- MgTi3N4 (space group No. 65): DFT (r2SCAN) cell volume per atom 10 Å3/atom
- GeTeCl2 (space group No. 52): r²SCAN+rVV10 cell volume per atom 32 Å3/atom
- Hf3OsCu2 (space group No. 164): DFT (PBEsol) cell volume per atom 17 Å3/atom
- Ca6HfS8 (space group No. 225): DFT (r2SCAN) cell volume per atom 24 Å3/atom
- As2SeS2 (space group No. 166): optB86b-vdW cell volume per atom 21 Å3/atom
- SrYCuS3 (space group No. 62): hybrid DFT (HSE06) cell volume per atom 22 Å3/atom
- Pd5GeSb (space group No. 123): DFT (r2SCAN) cell volume per atom 16 Å3/atom
- Ba2TiS4 (space group No. 62): DFT (r2SCAN) cell volume per atom 28 Å3/atom [observed: volume = 27.27 Å³/atom (diffraction)]
- strontium orthogermanate (space group No. 139), NM calculation: DFT (r2SCAN) cell volume per atom 13 Å3/atom
- Co4Ir (space group No. 87): DFT (r2SCAN) cell volume per atom 12 Å3/atom
- SrMg17Zn18Se18S18 (space group P3m1): r²SCANh cell volume per atom 23 Å3/atom
- Ti3GaO (space group Cmcm): DFT (LDA) cell volume per atom 13 Å3/atom
- In3GaP4 (space group No. 121): r²SCAN+rVV10 cell volume per atom 24 Å3/atom
- double perovskite Sr2YbNbO6: r²SCAN+rVV10 cell volume per atom 14 Å3/atom [observed: volume = 13.83 Å³/atom (295 K, diffraction)]
- SrZnPF (space group No. 129): r²SCAN+rVV10 cell volume per atom 18 Å3/atom [observed: volume = 18.31 Å³/atom (diffraction)]
- InSbSe (space group No. 62): DFT (r2SCAN) cell volume per atom 31 Å3/atom